Task: estimate the HSE result for rubidium niobate (Pm-3m, #221).
Answer: ion-clamped dielectric constant 5.44, frequency of the lowest Γ-point optical mode -307 cm-1 and frequency of the highest optical mode at the Γ point (LO–TO splitting included) 738 cm-1

Task: estimate the r²SCAN result for BaNb2O6 (P4).
Answer: ion-clamped dielectric constant 5.03, frequency of the lowest Γ-point optical mode 24 cm-1 and frequency of the highest optical mode at the Γ point (LO–TO splitting included) 919 cm-1

Task: estimate the r²SCAN result for yttrium metaborate (Ibam, #72).
Answer: ion-clamped dielectric constant 3.06, frequency of the lowest Γ-point optical mode 53 cm-1 and frequency of the highest optical mode at the Γ point (LO–TO splitting included) 1544 cm-1

Task: estimate the r²SCAN result for S₂TeZr (P2₁/m, #11).
Answer: ion-clamped dielectric constant 14.14

Q: What does r²SCAN give for Mg(N3)2 (P-3m1)?
A: The ion-clamped dielectric constant is 2.53.

Q: What does r²SCAN give for BO₆TaZr (R3, #146)?
A: The ion-clamped dielectric constant is 4.26.

Q: What does r²SCAN give for ordered PbBr₀.₅Cl₁.₅ (Pn-3m, #224)?
A: The ion-clamped dielectric constant is 4.51.

Q: What does r²SCAN give for Be₂F₅Na (P321, #150)?
A: The ion-clamped dielectric constant is 1.87.

Q: What does r²SCAN give for CaI3(SCN) (P21)?
A: The ion-clamped dielectric constant is 6.08.

Task: estimate the r²SCAN result for La₂O₄Sr (Pnma, #62).
Answer: ion-clamped dielectric constant 4.18, frequency of the lowest Γ-point optical mode 51 cm-1, frequency of the highest optical mode at the Γ point (LO–TO splitting included) 568 cm-1 and average frequency of the IR-active modes 121 cm-1

Task: estimate the r²SCAN result for rock-salt PbSe (Fm-3m).
Answer: ion-clamped dielectric constant 17.58
In the lab, PbSe (Fm-3m) shows an electronic permittivity of 23.

Q: What does r²SCAN give for Be₆F₃₀GeK₈Li₆ (P3, #143)?
A: The ion-clamped dielectric constant is 1.72.

Q: What does r²SCAN give for dithallium tritelluride (Cc, #9)?
A: The ion-clamped dielectric constant is 18.29.

Task: estimate the r²SCAN result for CaLiO₄V (Imma, #74).
Answer: ion-clamped dielectric constant 3.47, lowest optic-mode frequency ω_opt,min -216 cm-1 and frequency of the highest optical mode at the Γ point (LO–TO splitting included) 929 cm-1

Q: What does r²SCAN give for S₃SbTe₃Tl₉ (P1, #1)?
A: The ion-clamped dielectric constant is 13.68.

Task: estimate the r²SCAN result for Tl3SbTe3 (R3m).
Answer: ion-clamped dielectric constant 12.86